Task: estimate the PBE result for Nb2VW3 (space group Cmmm).
Answer: calculated energy gap 0.0 eV

Task: estimate the PW91 result for ordered Sn0.0625Si0.4375Ge0.5 (space group P-4m2).
Answer: calculated energy gap 0.3 eV

Q: What does PBE+D3(BJ) give for TlGaSeTe (space group P3m1) (-3.6% biaxial strain in the (0001) plane)?
A: The calculated energy gap is 0.0 eV.

Q: What does vdW-DF-cx give for As1 B4 N3 (space group Amm2) (in the B4N3P lattice) (remark: doubtful: the gap is so narrow that the bands may be crossed or inverted)?
A: The calculated energy gap is 0.1 eV.

Q: What does HSE06@PBE give for c-BAs?
A: The calculated energy gap is 1.8 eV.
Measurements on it find a band gap of 1.8 eV (approximate value).

Task: estimate the PBEsol result for Cr1 Cu1 O2 (space group C2/m) (at 5 GPa).
Answer: calculated energy gap 1.1 eV
Experiment gives Cr1 Cu1 O2 (R-3m) at ambient pressure a band gap of 3.2 eV.

Task: estimate the PBE result for omeiite (OsAs2).
Answer: calculated energy gap 0.7 eV
Experimentally, OsAs2 (Pnnm) has an optical gap of 0.9 eV (298 K, approximate, diffuse reflectance).

Task: estimate the PBEsol result for HfSiO4 (space group F-43m) (on the lattice of GeSiO4).
Answer: calculated energy gap 5.1 eV
In experiments on unstrained HfSiO4 (amorphous), the band gap is 6.0 eV.

Task: estimate the PBEsol result for B1 In1 P2 (space group R3m) (biaxially strained by -3.6% in the (0001) plane).
Answer: calculated energy gap 0.0 eV

Task: estimate the LDA result for Hf1 O6 Pb2 Ru1 (space group I4/m).
Answer: calculated energy gap 0.0 eV

Task: estimate the LDA result for ordered In0.75Ga0.25N (space group P63mc).
Answer: calculated energy gap 0.2 eV

Task: estimate the PBEsol result for Al1 Se4 V1 (space group I-4) (biaxially strained by +2.4% in the (001) plane).
Answer: calculated energy gap 0.2 eV

Task: estimate the PBE result for ordered WS1.75Se0.25 (space group Pm) (uniaxially strained by +1% along [010]).
Answer: calculated energy gap 0.9 eV

Q: What does HSE06@PBE give for ordered W0.5Mo0.5O3 (space group Cmcm)?
A: The calculated energy gap is 1.5 eV.

Task: estimate the HSE06 result for W2S3Se (space group P21/m).
Answer: calculated energy gap 1.4 eV

Q: What does HSE06 give for Bi1 S2 Tl1 (space group P-6m2)?
A: The calculated energy gap is 0.0 eV.
Measurements on Bi1 S2 Tl1 (R-3m) find a band gap of 0.4 eV.

Task: estimate the HSE06@PBE result for Al3 O6 Y1 (space group C2/m) (biaxially strained by -3.6% in the (001) plane).
Answer: calculated energy gap 6.7 eV

Task: estimate the LDA (VWN) result for half-Heusler LiMgBi (space group F-43m).
Answer: calculated energy gap 0.4 eV
As measured, LiMgBi (F-43m) has a band gap of 0.4 eV (antifluorite type).

Q: What does WC give for ordered In0.5Ga1.5NAs (space group Pm) (biaxially strained by +1.5% in the (001) plane)?
A: The calculated energy gap is 0.0 eV.

Q: What does HSE06@PBE give for corundum-type In2O3 (space group R-3c)?
A: The calculated energy gap is 2.7 eV.
Experiment gives it an optical gap of 3.08 eV (rhombohedral (corundum-type), from the matched diffraction card and hexagonal indexing, powder, UV-visible absorption).

Task: estimate the LDA result for Mg2 Si1 (space group Fm-3m) (remark: doubtful: the gap is so narrow that the bands may be crossed or inverted).
Answer: calculated energy gap 0.1 eV
Measurements on it find a band gap of 0.78 eV (antifluorite).

Q: What does PBEsol give for Fe7 Ru1 (space group P-6m2)?
A: The calculated energy gap is 0.0 eV.

Task: estimate the LDA result for Pb1 Sn1 (space group R-3m) (+3% biaxial (10-10) strain at constant perpendicular cell length).
Answer: calculated energy gap 0.0 eV

Task: estimate the vdW-DF2 result for ordered Hf0.25Zr0.25Ti0.5Si (space group Pm).
Answer: calculated energy gap 0.0 eV